Q: What does DFT-r2SCAN give for CsSe in Immm, no. 71?
A: The calculated density is 3.60 g/cm³, the energy relative to competing phases is -36 meV/atom and the crystal binding energy relative to isolated atoms is 2.75 eV/atom.

Task: estimate the DFT-HSE06 result for Tl8K2Se5 in C2, no. 5.
Answer: calculated Eg (direct) 0.45 eV

Task: estimate the DFT-HSE06 result for γ-lithium nitride.
Answer: calculated Eg 5.0 eV
Experimentally, Li3N (hexagonal alpha-Li3N, P6/mmm) has a band gap of 2.18 eV (single crystal, optical measurement).

Task: estimate the r2SCAN+rVV10 result for Ni2NaTeO6 in C2, no. 5.
Answer: calculated density 4.80 g/cm³, energy relative to competing phases 31 meV/atom and crystal binding energy relative to isolated atoms 4.37 eV/atom

Task: estimate the RPBE result for Co2YSi2 in I4/mmm, no. 139 (compare: elements).
Answer: volume calculated with the RPBE functional 14.99 Å³/atom and energy of formation E_f at the RPBE level -0.788 eV/atom

Q: What does DFT-HSE06 give for Be2MgH6 in C2, no. 5?
A: The ΔHf is -0.1 eV/atom.

Q: What does DFT-r2SCAN give for FeSiS3 in R3c, no. 161?
A: The calculated density is 4.02 g/cm³, the energy relative to competing phases is 224 meV/atom and the crystal binding energy relative to isolated atoms is 4.09 eV/atom.

Q: What does DFT-r2SCAN give for Ba7BrClF12 in P-6, no. 174?
A: The calculated Eg is 6.2 eV.

Q: What does DFT-r2SCAN give for Ga2NiYb in Cmcm, no. 63?
A: The bulk modulus B0 is 81 GPa.

Task: estimate the r2SCAN+rVV10 result for MgZr2N in P63/mmc.
Answer: calculated density 5.09 g/cm³, energy relative to competing phases 65 meV/atom, crystal binding energy relative to isolated atoms 5.65 eV/atom and density of states at the Fermi energy 0.47 per eV per atom

Q: What does r2SCAN+rVV10 give for NaCl-type americium monotelluride?
A: The magnetic moment per atom is 3.5 Bohr magnetons per atom.

Q: What does r2SCAN+rVV10 give for Ba3Ge2O4Te3 in R3m, no. 160?
A: The ΔHf is -2.0 eV/atom.

Task: estimate the DFT-r2SCAN result for Tc2W5Ti in Pn-3m, no. 224.
Answer: ΔHf -0.1 eV/atom

Task: estimate the r2SCAN+rVV10, harmonic result for strontium triarsenide in C2/m, no. 12.
Answer: lowest zone-center optical phonon frequency from r2SCAN (imaginary modes shown as negative) 50 cm-1, max. phonon frequency at q = 0 (r2SCAN, without NAC) 251 cm-1, lowest cell-doubling phonon frequency (r2SCAN, negative if imaginary) 40 cm-1, frequency of the leading phonon instability in r²SCAN (negative, 0 if no mode is unstable) 0 cm-1, max. phonon freq. (r2SCAN) 251 cm-1 and avg. phonon freq. (DFT, r2SCAN) 143 cm-1

Q: What does DFT-r2SCAN give for TlRb5O4 in Cmc2_1, no. 36?
A: The ΔHf is -1.2 eV/atom.

Q: What does r2SCAN+D3 give for AlNaSi5 in Cmc2_1, no. 36?
A: The ΔHf is 0.0 eV/atom.

Q: What does DFT-PBE give for pyrite-type osmium diselenide?
A: The ΔHf is -0.2 eV/atom.
When it is measured, the formation enthalpy is -0.4149 eV/atom (cubic, 298 K).

Task: estimate the r2SCAN+U+rVV10 result for CrSr2O3 in Immm, no. 71.
Answer: magnetic moment per atom 0.0 Bohr magnetons per atom

Q: What does r2SCAN+U give for double perovskite WCoCa2O6?
A: The calculated density is 5.97 g/cm³ and the energy relative to competing phases is -15 meV/atom.

Q: What does DFT-r2SCAN give for OsTcTi2 in Fm-3m, no. 225?
A: The ΔHf is -0.7 eV/atom.

Q: What does DFT-HSE06 give for matlockite-type strontium chlorofluoride in P4/nmm, no. 129?
A: The calculated Eg is 7.4 eV.

Q: What does r2SCAN+U give for Co8O17P4Cl3 in P1, no. 1?
A: The ΔHf is -1.8 eV/atom.

Task: estimate the r2SCAN+rVV10 result for VGa2Se4 in P-3m1, no. 164.
Answer: calculated Eg 0.3 eV

Task: estimate the DFT-r2SCAN result for TaTiB4 in Pmma, no. 51.
Answer: mean atomic volume 9 Å³/atom